Computed values

SrMg2As2 in P-3m1 was studied in DFT (PBE), where its computed smallest direct gap equals 1.470 eV.

TiMo6 in Fmmm (-0.8% (010) biaxial strain) was studied in SevenNet-l3i5 (machine-learned potential), where its volume equals 16 Å³ per atom.

Y2SSe2 in P-6m2 (-1% (0001) biaxial strain) was studied in DFT (PBEsol), where its lattice constant a equals 4.281 Å, its lattice constant c equals 8.953 Å, its density equals 4.298 g/cm³, its mean distance to the nearest neighbour equals 2.725 Å, its shortest distance from Y to its first shell of neighbours equals 2.472 Å and its longest distance from Y to its first shell of neighbours equals 2.951 Å.

Within BKS (force field), SiO2 in I41/amd is found to have a volume of 8 Å³ per atom. When SiO2 (P3121) is measured, the volume is 12.58 Å³/atom (diffraction).

Within DFT (PBE), BaSrZr2O6 in Amm2 (remark: doubtful: it includes the strain energy of another functional's geometry) is found to have an energy of formation of -3.3 eV per atom.

SnGeSi2O8 in Pm (at p = 7.5 GPa) was studied in DFT (PBE), where its hole mass (harmonic mean over directions) equals 1.436 m_e.

Within DFT (PBE), Nb4AsP3 in C2 (remark: doubtful) is found to have a density of states within about 0.2 eV of the Fermi level of 0.127 states/eV per atom.

Within r²SCAN0, LiCaGaAs2 in P3m1 (-2.4% (0001) biaxial strain) is found to have a computed smallest direct gap of 1.443 eV.

Within GW (G0W0@PBE), HfGeO4 in P-4m2 (in the unit cell of HfZrO4) is found to have a computed smallest direct gap of 0.522 eV.

HfZrN2 in Pmmn was studied in DFT (PBEsol), where its density equals 10.66 g/cm³ and its mean distance to the nearest neighbour equals 2.255 Å.

BGaAl2Sb4 in Cm was studied in PET-MAD-S 1.6 (machine-learned potential), where its bulk modulus equals 60 GPa.

Ta3NbC4 in Cmmm (uniaxial [010] strain of -1%) was studied in DFT (PBEsol), where its computed band gap equals 0.0 eV.

MnCo7 in P4/mmm (+2% biaxial strain in the (110) plane, other dimensions held) was studied in DFT (PBE), where its density of states within about 0.2 eV of the Fermi level equals 1.291 states/eV per atom, its spin polarisation near the Fermi level equals -73.47 %, its largest spin moment on one atom equals 3.122 μB, its energy relative to the unstrained cell equals 11.72 meV/atom and its mean in-plane stress, positive in tension equals 7.950 GPa.

hcp Sc was studied in DFT (PBEsol), where its volume equals 24 Å³ per atom. As measured, it has a volume of 24.81 Å³/atom (diffraction).

Within PET-MAD-S 1.6 (machine-learned potential), LiAlNbP3 in Ama2 (remark: doubtful: it relaxed to a cell whose proportions differ from the given one's by over 8%) is found to have a bulk modulus of 57 GPa.

Within DFT (PBEsol), vacancy-ordered double perovskite Cs2SnCl6 (-1% (001) biaxial strain) is found to have a volume of 31 Å³ per atom. Measurements on unstrained Cs2SnCl6 (Fm-3m) find a volume of 30.78 Å³/atom (diffraction).

Fe7Sn4 in P-6m2 was studied in AM05, where its density of states within about 0.4 eV of the Fermi level equals 0.945 states/eV per atom, its spin polarisation near the Fermi level equals -52.24 % and its largest spin moment on one atom equals 2.499 μB.

Within DFT (PBEsol), MnFe2PdB2 in Cmm2 is found to have a volume of 9 Å³ per atom.

A two-dimensional (2D) nanosheet of CoClBr was studied in DFT (PBE), where its computed band gap equals 0.0 eV.

Na4HgSb2 in R-3m was studied in PET-OMat-S (machine-learned potential), where its lowest optical phonon at the zone centre (negative if imaginary) equals 22.54 cm⁻¹.

ZrSiC2 in P3m1 was studied in DFT (PBE) (remark: doubtful), where its hole mass (harmonic mean over directions) equals 1.182 m_e.

CoNiCu2 in P3m1 (-3% biaxial strain in the (0001) plane) was studied in DFT-LDA, where its density of states within about 0.2 eV of the Fermi level equals 0.883 states/eV per atom, its mean Fermi velocity equals 3.292 10⁵ m/s, its spin polarisation near the Fermi level equals -62.47 % and its largest spin moment on one atom equals 1.651 μB.

Within RPBE, a two-dimensional (2D) nanosheet of HfSnS2Se2 (-1% in-plane uniaxial strain perpendicular to the shortest lattice vector) (remark: doubtful) is found to have a work function of 6.0 eV.

Within PET-OMat-S (machine-learned potential), Mo3Co in Pm-3n is found to have an energy of formation of 0.1 eV per atom.

MoCrC2Se2 in P2/m was studied in SevenNet-0 (machine-learned potential), where its shear modulus (Hill average) equals 22.85 GPa and its Young's modulus (Hill average) equals 63.89 GPa.

Within MACE-MPA-0 (machine-learned potential), Pt2PdNiSi4 in Pm is found to have an energy of formation of -0.6 eV per atom.

Within rev-vdW-DF2, InCrBr3 in P21/c (-1% (001) biaxial strain) is found to have a longest distance from Cr to its first shell of neighbours of 2.565 Å and a strain normal to the (001) plane of 1.180 %.

SiGe5N8 in I-4 (-2% biaxial strain in the (001) plane) was studied in PET-OMAD-S (machine-learned potential), where its volume equals 11 Å³ per atom.

KMnH3 in Pm-3m (ferromagnetic order) was studied in WC, where its computed band gap equals 0.0 eV.

rutile ZnF2 was studied in DFT (PBEsol), where its lowest optical phonon at the zone centre (negative if imaginary) equals 56.03 cm⁻¹.

ZrW2HfSi4 in Pmm2 (at p = 4 GPa) was studied in DFT-LDA, where its volume equals 15 Å³ per atom.

Within PET-OMat-S (machine-learned potential), AlIn3O6 in R3 (+0.8% (0001) biaxial strain) is found to have a volume of 12 Å³ per atom.